Simulation summary

We ran DFT (r2SCAN) on NaCl-type cesium fluoride and found that its V/N is 27.4 A^3/atom. Experiment gives it a volume of 27.11 Å³/atom (diffraction).

We ran PET-OMat-S (machine-learned potential) on YGaAl2N4 (space group P3m1) and found that its V/N is 12.7 A^3/atom.